DFT results

## YLiCl4 (space group C2/m, no. 12), uniaxially strained by +2% along [010]
r2SCAN+D3(BJ) results
lowest optical phonon at the zone centre (negative if imaginary): 70.28 cm⁻¹

## CdPb2Se2Te (space group P3m1, no. 156)
GLLB-SC results
mean electron effective mass: 0.22 electron masses

## GaAlSb2 (space group P21/m)
PBEsol results
elastic Debye temperature: 251.8 K

## Pb2Zn3SiP6 (space group C2, no. 5)
HSE06 results
formation energy: -0.14 eV per atom

## Ta2Si (space group P-3m1, no. 164), -2% biaxial strain parallel to (10-10)
r2SCAN results
density of states within about 0.2 eV of the Fermi level: 0.366 states/eV per atom
mean Fermi velocity: 5.191 10⁵ m/s
energy relative to the unstrained cell: 6.733 meV/atom
mean in-plane stress, positive in tension: -3.227 GPa

## ZnNiPtHf (space group F-43m, no. 216)
PBEsol results
remark: without LO-TO splitting
highest zone-center phonon frequency: 169 cm⁻¹

## Pb2Cs2I3Cl2Br (space group Amm2, no. 38)
r2SCAN+SOC results
volume: 42.8 Å³ per atom

## cubic InP (space group F-43m, no. 216), shear strain of +2.4% between the [110] and [001] directions
PET-OMAD-S (machine-learned potential) results
energy relative to the unstrained cell: 2.028 meV/atom
shear stress: 1.045 GPa

## CoGe2 (space group Cmce, no. 64), -1.5% biaxial strain parallel to (100)
LDA results
volume: 13.4 Å³ per atom

## In2CuAgS4 (space group I-4, no. 82)
HSE06 results
calculated smallest direct gap: 1.251 eV

## β-BeO, ε = +4.5% along [100], all other strain components zero
PBEsol results
lowest optical phonon at the zone centre (negative if imaginary): 196.4 cm⁻¹
mean electronic relative permittivity: 3.061
long-wavelength refractive index (mean over directions): 1.750
measured: unstrained BeO (hexagonal, P63mc): refractive index = 1.72 (at 589 nm); unstrained BeO (wurtzite, P63mc): electronic permittivity = 3

## SnGaAuS4 (space group I-4, no. 82)
PBEsol results
volume: 22.9 Å³ per atom

## Ir2Ti (space group Cmmm, no. 65)
HSE06 results
formation energy: -0.93 eV per atom

## YMgTlCl6 (space group P312, no. 149)
r2SCAN results
lowest optical phonon at the zone centre (negative if imaginary): 35.70 cm⁻¹
mean electronic relative permittivity: 2.876
long-wavelength refractive index (mean over directions): 1.696
birefringence (extraordinary less ordinary index): -0.012

## In3Pd2 (space group P-3m1, no. 164)
optB88-vdW results
lowest optical phonon at the zone centre (negative if imaginary): 77.95 cm⁻¹

## K2NiF4-type Ca2SiO4
PET-OMat-S (machine-learned potential) results
remark: without LO-TO splitting
highest zone-center phonon frequency: 701 cm⁻¹

## TaTi2CN2 (space group Imm2, no. 44)
optPBE-vdW results
volume: 10.3 Å³ per atom

## GaAl4N5 (space group I4/m), at 8 GPa
LDA results
calculated smallest direct gap: 3.907 eV

## AgTi2B2 (space group Cmmm, no. 65)
r2SCAN+SOC results
density of states within about 0.2 eV of the Fermi level: 0.471 states/eV per atom

## Co2TiZrSi2 (space group Imma, no. 74)
LDA results
density of states within about 0.4 eV of the Fermi level: 0.744 states/eV per atom
energy of mixing from ZrCoSi and TiCoSi in the P4/nmm structure: 25.48 meV/atom

## Zn2CdMg2O5 (space group I-4m2, no. 119)
PBEsol results
volume: 12.6 Å³ per atom

## NbLiO2 (space group P63/mmc, no. 194)
PBEsol results
lowest optical phonon at the zone centre (negative if imaginary): 70.66 cm⁻¹
mean lattice thermal conductivity at 300 K: 21.84 W/(m K)
lattice thermal conductivity across the c axis at 300 K: 30.15 W/(m K)
lattice thermal conductivity along the c axis at 300 K: 5.229 W/(m K)
mean lattice thermal conductivity at 300 K with a single isotope of each element: 22.22 W/(m K)

## cubic SnCa2, uniaxially strained by -1% along [001]
PET-OMat-S+D3(BJ) (machine-learned potential) results
volume: 34.4 Å³ per atom

## PtMo2Nb (space group P4/mmm, no. 123)
r2SCAN results
resistivity times mean free path, ρλ (in the basal plane): 6.041 10⁻¹⁶ Ω m²
resistivity times mean free path, ρλ (along c): 5.613 10⁻¹⁶ Ω m²

## Cd5S2Te3 (space group Imm2, no. 44)
PBEsol+D3 results
calculated band gap: 0.44 eV

## Ga5InP6 (space group R3, no. 146)
r2SCAN results
lowest optical phonon at the zone centre (negative if imaginary): 74.09 cm⁻¹

## NiPtSi4 (space group R-3m, no. 166)
PBEsol results
resistivity at 300 K: 18.4 μΩ cm

## MgZn4Se4Te (space group Imm2)
TM results
mean electron effective mass: 0.13 electron masses

## rhombohedral TiBaO3, 8 GPa
PBEsol results
volume: 12.0 Å³ per atom
measured: TiBaO3 (R3m) at ambient pressure: volume = 12.83 Å³/atom (diffraction)

## Hf3ZrMo6Cr2 (space group R3m)
PBEsol results
lowest optical phonon at the zone centre (negative if imaginary): 90.05 cm⁻¹

## SnCdCuAgTe4 (space group I-4, no. 82)
MACE-MPA-0 (machine-learned potential) results
bulk modulus: 37 GPa

## ZnAs (space group P-1, no. 2)
HSE06 results
remark: doubtful: it includes the strain energy of another functional's geometry
formation energy: -0.20 eV per atom